Calculated properties

At the optB86b-vdW level, an ultrathin sheet of ordered SnS1.25Se0.75 shows a calculated smallest direct gap of 1.038 eV.
At the r2SCAN0 level, monoclinic ZrGe2Si3N8 [Pm, monoclinic] shows a calculated smallest direct gap of 4.907 eV.
At the DFT-HSE06 level, cubic BeS (beryllium sulfide) [F-43m, cubic] (with the lattice vectors of BeSe) shows a calculated smallest direct gap of 5.483 eV.
At the DFT-PBEsol level, tetragonal YSc2InN4 [I-4m2, tetragonal] (uniaxial strain ∥ [110]: -3%, transverse dimensions constant) shows a calculated smallest direct gap of 0.522 eV.
At the DFT-PBEsol level, trigonal NaAgB2H8 [P3m1, trigonal] shows a calculated smallest direct gap of 3.382 eV.
According to HSE06@PBE, Cd4SSeTe2 [P3m1] (+1.5% biaxial strain in the (0001) plane, other dimensions held) has a calculated smallest direct gap of 0.822 eV.
At the HSE06@PBE level, Ca2Ge [Pnma] (-1% biaxial strain in the (001) plane) shows a calculated smallest direct gap of 0.796 eV.
According to DFT-PBEsol, hexagonal TiSiC2 [P6_3mc, hexagonal] has a calculated smallest direct gap of 1.166 eV.
According to vdW-DF-cx+U, tetragonal TiS2 (titanium disulfide) [P4_2/nmc, tetragonal] has a calculated smallest direct gap of 0.566 eV.
According to DFT-HSE06, In2PAs [P-4m2] has a calculated smallest direct gap of 0.427 eV.
At the DFT-PBEsol level, trigonal ordered Mg0.25Cd0.5Zn0.25O [P3m1, trigonal] ((0001) biaxial strain, ε = -1.5%) (remark: doubtful: the gap is so narrow that the bands may be crossed or inverted) shows a calculated smallest direct gap of 0.028 eV.
At the DFT (LDA) level, CaPb3Se2S2 [P4/mmm] shows a calculated smallest direct gap of 0.206 eV.
According to DFT-PBEsol, α-Si3N4 [P31c] (-2.4% uniaxial strain along [11-20]) has a calculated smallest direct gap of 4.665 eV. In the lab, unstrained Si3N4 (P31c) shows an optical gap of 5.6 eV (powder, diffuse reflectance edge).
According to DFT-PBEsol, tetragonal ordered Cd0.5Zn0.5Se [P-4m2, tetragonal] has a calculated smallest direct gap of 0.720 eV. As measured, Cd0.5Zn0.5Se (alloy, F-43m) has a band gap of 2.1 eV (experimental value quoted from Adachi's 2009 compilation).
According to HSE06@PBE, rhombohedral Al2O3 (alumina) [R-3c, rhombohedral] (with the lattice vectors of Ga2O3) has a calculated smallest direct gap of 5.828 eV. In the lab, unstrained Al2O3 (sapphire, R-3c) shows a band gap of 9.0 eV (300 K).
According to HSEsol, tetragonal InLaNb2O7 [I-4m2, tetragonal] has a calculated smallest direct gap of 2.200 eV.
At the DFT-PBEsol level, tetragonal YSc2GaN4 [I4/mmm, tetragonal] ((100) biaxial strain, ε = -2%) shows a calculated smallest direct gap of 0.311 eV.
According to DFT-PBE, hexagonal Li2S (lithium sulfide) [P6_3/mmc, hexagonal] has a calculated smallest direct gap of 3.626 eV.
At the DFT-PBEsol level, tetragonal TiSi3C4 [P-4m2, tetragonal] (uniaxial strain ∥ [001]: +2.4%, transverse dimensions constant) shows a calculated smallest direct gap of 1.269 eV.
At the HSE06@PBE level, an ultrathin sheet of ZrPtS2Se2 shows a calculated smallest direct gap of 1.589 eV.
According to GW (G₀W₀@PBEsol), hexagonal boron nitride ((0001) biaxial strain, ε = -2.4%) has a calculated smallest direct gap of 5.373 eV. When BN (hexagonal layered, P63/mmc) is measured, the smallest direct gap is 6.36 eV (film, 300 K, photocurrent excitation spectroscopy).
At the GW (G₀W₀@PBE) level, InGaSe2 [P-6m2] (+1.6% biaxial strain in the (0001) plane) shows a calculated smallest direct gap of 0.986 eV.
At the GW (G₀W₀@PBE) level, AlSb [F-43m] shows a calculated smallest direct gap of 2.245 eV. In experiments on it, the smallest direct gap is 2.39 eV (zincblende, 0 K).
According to DFT-PBEsol, tetragonal SnO2 (tin dioxide) [I-42d, tetragonal] has a calculated smallest direct gap of 2.373 eV. Experimentally, SnO2 (P42/mnm) has a band gap of 3.6 eV (300 K, optical).